DFT results

Crystal & System & Method & Calculated least direct gap [eV] & measured \\
\hline
hexagonal LaBr₃ & on the r2SCAN+rVV10 structure & B3LYP & 5.04 & band gap 5.9 eV \\